Bi2TeSe2 in Pnma, orthorhombic by DFT-r2SCAN -> r2SCAN electronic dielectric constant 17.45
Hg2CdTe2Se in Cmc21, orthorhombic by HSE06+D3 -> average volume per atom 31.5 Å³ per atom
Cs2Se3 in Cmc21, wavelength: 670, thickness: 2000, diameter: 20, bias: 3, gap: HSE06, bands: semilocal, shift: 0.5 by AMSET (on r2SCAN's bands) (remark: with an input set by hand) -> electron mobility (μe) in the PD 16.3 cm²/Vs, mobility μp of holes in the photodiode material 0.9 cm²/Vs
Sm3GaS6 in Cmc21 by DFT-r2SCAN -> enthalpy of formation -2.02 eV atom⁻¹
Nd2Zn2In3 in Cmcm, orthorhombic by anisotropic Eliashberg theory in r2SCAN -> anisotropic Eliashberg Tc (r2SCAN) 0.0 K
cubic Ag2O in Pn-3m by DFT-r2SCAN -> calculated bandgap 0.24 eV; vs experiment: band gap 1.46 eV
rhombohedral La2NiMnO6, (0001)-oriented surface by DFT-r2SCAN -> specific surface energy 1.50 J/m^2
Al5Se8 in F-43m, cubic, (1 0 0)-oriented surface by DFT-r2SCAN -> specific surface energy 0.11 J/m^2
YScSb in P4/nmm, tetragonal, (0 0 1)-oriented surface by r2SCAN+rVV10 -> WF 2.74 eV
LaAsP4 in P21/m, monoclinic by r2SCAN's bands fitted to HSE06's (with spin-orbit coupling) -> energy gap Eg of the band structure used, at the HSE06+SOC level 0.60 eV
Sc5SiTe4 in I4/m, tetragonal by DFT-r2SCAN (remark: the magnetic order is undecided) -> max. atomic moment 0.11 Bohr magnetons, μ_0M_s 0.03 T, magnitude of the spin polarization at the Fermi level 7 %, FM stabilisation energy against the most favourable competing order 4 meV per magnetic atom
NaLaScSbO6 in P21, monoclinic, temperature: 300 by DFT-r2SCAN -> r2SCAN Boltzmann-transport lattice thermal conductivity κl along the best-conducting direction at room temperature 3.54 W/m·K, average lattice thermal conductivity κL at room temperature without isotope scattering (Boltzmann transport equation, r2SCAN) 3.08 W/m·K, four-phonon (4ph) share of scattering among the phonons responsible for heat transport at room temperature from the Peierls–Boltzmann equation in r2SCAN 11.0 %, Λ50 at room temperature (phonon BTE, r2SCAN) 33.5 nm, lattice thermal conductivity κa at room temperature from r2SCAN BTE calculations 3.31 W/m·K, lattice thermal conductivity along the b axis at room temperature (BTE, r2SCAN) 3.54 W/m·K
Fe5B2 in C2/c, monoclinic by r2SCAN+rVV10 -> max. atomic moment 2.54 Bohr magnetons, μ_0M_s 1.98 T, magnitude of the spin polarization at the Fermi level 33 %, FM stabilisation energy against the most favourable competing order 159 meV per magnetic atom
ZrVSi in P4/nmm, tetragonal by DFT-r2SCAN -> average volume per atom 16.3 Å³ per atom; vs experiment: volume 16.41 Å³/atom (diffraction)
Fe13Zn3 in Pm-3m, cubic, (1 0 0)-oriented surface by DFT-r2SCAN -> specific surface energy 2.04 J/m^2
HgIn4P4S in Cm by r2SCAN+rVV10 -> magnetic moment 0.00 μB per atom
ZnAl2O4 spinel in Fd-3m, cubic by DFT-r2SCAN -> lattice thermal conductivity κa at room temperature from r2SCAN BTE calculations 29.16 W/m·K, lattice thermal conductivity along the b axis at room temperature (BTE, r2SCAN) 29.16 W/m·K, lattice contribution to the c-axis thermal conductivity at room temperature from Boltzmann transport theory at the r2SCAN level 29.16 W/m·K, Λ50 at room temperature (phonon BTE, r2SCAN) 109.0 nm, average lattice thermal conductivity κL at room temperature without isotope scattering (Boltzmann transport equation, r2SCAN) 30.00 W/m·K, four-phonon (4ph) share of scattering among the phonons responsible for heat transport at room temperature from the Peierls–Boltzmann equation in r2SCAN 3.0 %; vs experiment: thermal conductivity 27.3 W/(m K) (ceramic, 97.0% dense, xenon flash)
Mg4Te3Se in P-43m, temperature: 300, bands: hse06, carriers: electrons, doping: 19 by perturbation theory (r2SCAN) -> electronic contribution to the dielectric constant as entered in AMSET 4.8
Ra2MnTiO5 in Ima2 by r2SCAN+U, with PBEsol+U's ε∞ -> wavenumber of the highest vibrational mode at the Brillouin zone center with TO–LO splitting 738 cm^-1, refractive index for light polarised along the slowest principal axis 2.35
MnGa3 in P42/mnm by DFT-r2SCAN -> magnetic moment 0.00 μB per atom
KRh4Sb12 in Im-3, cubic by r2SCAN, from the Fermi surface -> ⟨ħω_p⟩ 1.64 eV
Ca2CuO3 in Immm by DFT-r2SCAN -> volumetric mass density 4.28 g cm⁻³, decomposition energy (negative if stable) -7 meV per atom, cohesive energy 5.18 eV atom⁻¹; vs experiment: density 4.21 g/cm³ (single crystal, X-ray density)
La3BiTe2 in P-3m1 by r2SCAN, from the optical spectrum -> Drude plasma frequency 3.64 eV
Al4SiC4 in Pnma, orthorhombic, temperature: 900, bands: hse06, carriers: holes, doping: 19 by strained cells' levels (r2SCAN, without spin-orbit coupling) -> deformation potential constant for holes 4.5 eV